Calculated properties

Task: estimate the HSE06 hybrid DFT result for ZrIBr in Pnma.
Answer: calculated direct band gap 0.93 eV

Q: What does DFT (PBEsol) give for KAuZn2 in R-3m?
A: The smallest principal value of the phonon-limited resistivity tensor at 300 K is 10.78 uOhm cm, the resistivity anisotropy ρ_max/ρ_min is 10.42, the electron-phonon resistivity at 77 K in the Ziman approximation is 3.49 uOhm cm, the temperature coefficient of the phonon-limited resistivity at 300 K is 0.34 % per K, the Drude relaxation time at 300 K is 9.8 fs and the PBEsol plasma energy is 5.68 eV.

Task: estimate the r2SCAN meta-GGA result for ScMo2B6 in R-3m.
Answer: ω_log (r2SCAN) 41.2 meV and electron–phonon coupling constant times mean square phonon energy in r2SCAN 827 meV²

In the lab, Pb2MoO5 (C2/m) shows a band gap of 4.25 eV (single crystal, optical absorption edge).
Task: estimate the DFT (PBEsol) result for lanarkite-type dilead molybdate.
Answer: calculated Eg 2.68 eV

Q: What does r2SCAN+rVV10 with independent particles and HSE06's gap, at 589 nm give for KAuBr2 in I4/mcm?
A: The birefringence Δn at 589 nm for a photon energy below the direct gap is 0.328 and the refractive index n at 589 nm (below the direct band gap) is 2.06.

Experiment gives Ag2Se (P212121) a density of 8.19 g/cm³ and a cohesive energy of 2.91 eV per atom (heats of formation).
Q: What does r2SCAN+rVV10 give for silver selenide (Ag2Se) in R-3m?
A: The ρ_calc is 6.64 g/cm3, the cohesive energy per atom is 2.89 eV per atom and the electronic DOS g(EF) is 0.029 per eV per atom.

Task: estimate the r2SCAN meta-GGA result for PtZnAl in F-43m.
Answer: solar absorptance of a flat surface 20 %, localized surface plasmon resonance quality factor −ε1/ε2 at 633 nm 2.51, reflectance at 633 nm 86 % and luminous transmittance in daylight (10 nm film) 38 %

Q: What does r2SCAN+rVV10 give for NaPOS2 in P21?
A: The magnetic moment is 0.00 Bohr magnetons per atom.

Q: What does r2SCAN+rVV10 give for Cd7Te6Br2 in P-4m2?
A: The electron DOS mass is 0.12 m_0, the minimum directional electron effective mass is 0.12 m_0, the m*e along the heaviest axis is 0.13 m_0, the energy of the next band above the CBM at the same k-point, relative to the CBM is 1.12 eV, the hole DOS mass is 1.87 m_0 and the hole effective mass in the lightest direction is 0.51 m_0.

Q: What does HSE06 hybrid DFT give for (HF)3(NF3) in R3?
A: The calculated Eg is 9.11 eV.

Q: What does DFT (PBEsol) give for LaMgPd in P-62m?
A: The mean atomic volume is 23.1 Å³ per atom.

Q: What does crystal optics for second-harmonic generation (r2SCAN's bands, shifted to HSE06's gap) give for KCdAs3O6 in P3 (wavelength: 1064)?
A: The walk-off angle along the optimal phase-matching direction at 1064 nm is 4.2 degrees, the optical anisotropy Δn (1064 nm) is 0.105 and the minimum phase-matchable second-harmonic wavelength λSH is 400 nm.

Task: estimate the rev-vdW-DF2 result for zirconium silicon telluride (ZrSiTe) in P4/nmm.
Answer: magnetic moment 0.00 Bohr magnetons per atom

Task: estimate the phonons alone in r2SCAN, at 300 K result for BaCuGe in P63/mmc.
Answer: mean free path of conduction electrons at 300 K with the r2SCAN meta-GGA 5.0 nm

Task: estimate the r2SCAN meta-GGA result for rubidium triborate (RbB3O5) in P41.
Answer: r2SCAN electronic dielectric constant 2.17

When RbCu2VS4 (Ama2) is measured, the band gap is 1.45 eV (optical measurement).
Q: What does HSE06 hybrid DFT give for RbCu2VS4 in Ama2?
A: The calculated direct band gap is 2.22 eV.